Computed values

Cs2SnPbCl3Br3 (Pm); DFT-PBE; a: 7.979 angstrom; length of lattice vector b: 6.039 angstrom; lattice parameter c: 7.992 angstrom; theoretical density: 4.045 g/cm^3; mean NN distance: 3.034 angstrom; β (conventional cell): 91.57 °
WZrN2 (P-6), ε_biax = -3% in the (0001) plane; DFT-r2SCAN; a: 5.115 angstrom; lattice parameter c: 5.967 angstrom; theoretical density: 11.17 g/cm^3; mean NN distance: 2.072 angstrom; minimum first-shell distance around Zr: 2.091 angstrom; distance from zirconium to the furthest atom in its first coordination sphere: 2.220 angstrom
NiAs-type CrSb (P63/mmc), spin polarization neglected; DFT-PBEsol; a: 4.138 angstrom; lattice parameter c: 4.848 angstrom; theoretical density: 8.026 g/cm^3; mean NN distance: 2.552 angstrom [measured: CrSb (NiAs type, P63/mmc): a = 4.13, c = 5.51 Å; CrSb (hexagonal, P63/mmc): density = 7.11 g/cm³ (298 K)]
β-Y2Si2O7 (C2/m), +0.5% uniaxial strain along [001]; DFT-PBE; a: 6.911 angstrom; length of lattice vector b: 9.045 angstrom; lattice parameter c: 4.805 angstrom; theoretical density: 3.911 g/cm^3; mean NN distance: 1.756 angstrom; minimum first-shell distance around Si: 1.639 angstrom [measured: Y2Si2O7 (C2/m): a = 6.873, b = 8.97, c = 4.718 Å (298 K, on the paper's own axes); unstrained Y2Si2O7 (β, C2/m): density = 4.02 g/cm³ (theoretical (X-ray) density)]
Ba2ZrTiO6 (P4/mmm), at 2.5 GPa; DFT-PBE; a: 4.131 angstrom; lattice parameter c: 8.192 angstrom; theoretical density: 6.054 g/cm^3; mean NN distance: 2.189 angstrom; minimum first-shell distance around Zr: 2.066 angstrom; distance from zirconium to the furthest atom in its first coordination sphere: 2.143 angstrom
Ge2SiN4 (Cc), +1.2% biaxial strain in the (001) plane; DFT-PBEsol; a: 6.809 angstrom; length of lattice vector b: 9.562 angstrom; lattice parameter c: 5.781 angstrom; theoretical density: 5.000 g/cm^3; mean NN distance: 1.788 angstrom; minimum first-shell distance around Ge: 1.825 angstrom
Fe2Ti4O (C2/m), ε_biax = +1% in the (001) plane; DFT-PBE (remark: doubtful); a: 4.496 angstrom; length of lattice vector b: 9.489 angstrom; lattice parameter c: 4.413 angstrom; theoretical density: 5.639 g/cm^3; mean NN distance: 2.013 angstrom; minimum first-shell distance around Fe: 1.927 angstrom
Ni5PtCo3Fe3 (Pm), +1.2% [001] uniaxial strain; DFT-PBEsol; a: 5.022 angstrom; length of lattice vector b: 3.489 angstrom; lattice parameter c: 7.986 angstrom; theoretical density: 10.41 g/cm^3; mean NN distance: 2.441 angstrom; minimum first-shell distance around Co: 2.393 angstrom
AlInScN3 (P3m1); DFT-PBE; a: 3.151 angstrom; lattice parameter c: 7.690 angstrom; theoretical density: 5.747 g/cm^3; mean NN distance: 2.190 angstrom
Ga6AsSb5 (P3m1); DFT (LDA); a: 4.239 angstrom; lattice parameter c: 20.72 angstrom; theoretical density: 5.676 g/cm^3; mean NN distance: 2.573 angstrom
Co2FeWP2 (Pmc21), ε_biax = -4.5% in the (001) plane; DFT-PBE; a: 3.436 angstrom; length of lattice vector b: 6.363 angstrom; lattice parameter c: 6.152 angstrom; theoretical density: 10.36 g/cm^3; mean NN distance: 2.202 angstrom; minimum first-shell distance around Co: 2.104 angstrom
TiSiC2 (P3m1), -0.8% biaxial strain in the (11-20) plane; DFT-PBEsol; a: 3.232 angstrom; lattice parameter c: 5.012 angstrom; theoretical density: 3.635 g/cm^3; mean NN distance: 1.908 angstrom; minimum first-shell distance around C: 1.878 angstrom; distance from carbon to the furthest atom in its first coordination sphere: 2.106 angstrom